Computed values

Formula, Symmetry, Case, Method, Remark, Magnetization M [μ_B/atom], experiment
S6SnVZr, P3m1, -, rev-vdW-DF2, -, 0.11, -
Au2B2CU, I4/mmm, -, N12, -, 0.00, -
Co4CuPd, P-6, -, PBEsol+SOC, -, 1.17, -
Ca2YRuO6, C2/m, -, r²SCAN, not the ground state, 0.30, -
Co, Fm-3m, -3% uniaxial strain along [001], PBEsol, -, 1.63, "unstrained Co (fcc, Fm-3m): saturation moment per atom = 1.7 μB (bulk phase value)"
TiAl3-type Pt3V, -, -3% uniaxial strain along [001], PBEsol, -, 0.05, "unstrained Pt3V (I4/mmm): saturation moment per atom = 0.025 μB (4.2 K, high-field magnetization to 150 kOe)"
F6NbV, I4/mmm, -, BEEF-vdW, -, 0.00, -
GeRu, P6/mmm, on the lattice of FeGe, HSEsol, -, 0.51, -
Li4Co7O16, P21, -, HSE06, -, 0.41, -
GdVO4 (gadolinium orthovanadate), I4_1/amd, -2.4% uniaxial strain along [001], MVS, -, 1.17, -
dinickel orthosilicate spinel, -, -1.5% uniaxial strain along [111], WC, -, 0.57, -
CuMnRbTe2, I-4m2, "+2.4% uniaxial strain along [001], other dimensions held", PBEsol, -, 1.00, -
Al2Co3Cu3, Amm2, +1.5% biaxial strain in the (001) plane, r²SCAN, -, 0.55, -
CoGaB2O6, R-3, spins ferromagnetic, HSE06, -, 0.40, -
AlFeSn, I4mm, on the lattice of FeAlGe, WC, -, 0.26, -
Mo3Se7TeV, P3m1, -, rev-vdW-DF2, -, 0.07, -